C3I3P3 in R-3c, at 3 GPa by rVV10 -> volume per atom 24.0 Å³/atom
CdAg2SiSe4 in I-42m by HSE06 -> volume per atom 25.9 Å³/atom
Zn4CuCaBaGe3 in P-4m2, -1.5% (001) biaxial strain by r²SCAN -> volume per atom 19.4 Å³/atom
Rb2CsI3Br6 in C2/m by r²SCAN -> volume per atom 39.1 Å³/atom
SnMo2TiS8 in P2/m, pressure: 4 GPa by r2SCAN+rVV10 -> volume per atom 18.1 Å³/atom
Ga2Se2S in R3m by r2SCAN+rVV10 -> volume per atom 22.0 Å³/atom
Pt3RhCoLa in Imma by HSE06 (remark: not the ground state) -> volume per atom 18.0 Å³/atom
ytterbium(II) bromide in P-3m1 by MACE-MPA-0+D3(BJ) (machine-learned potential) -> volume per atom 31.7 Å³/atom [measured: YbBr2 (Pnnm): volume = 33.46 Å³/atom (diffraction)]